Calculated properties

Compound & Symmetry & System & Method & Result & lab value \\
\hline
In3AlN3As & Cm & on the lattice of Ga3AlN3As & r2SCAN meta-GGA & theoretical energy gap 0.0 eV & - \\
GaAl$_{2}$P$_{2}$As & I$\bar{4}$m2, #119 & - & rSCAN & V/N 21 Å^3/atom & - \\
KAuSe & Cmcm & - & r2SCAN meta-GGA & V/N 30 Å^3/atom & volume 29.27 Å³/atom (diffraction) \\
Ba$_{3}$SrTa$_{2}$S$_{9}$ & P$\bar{3}$m1, #164 & - & r2SCAN meta-GGA & orientationally averaged effective hole mass (harmonic average) 0.786 m_e & - \\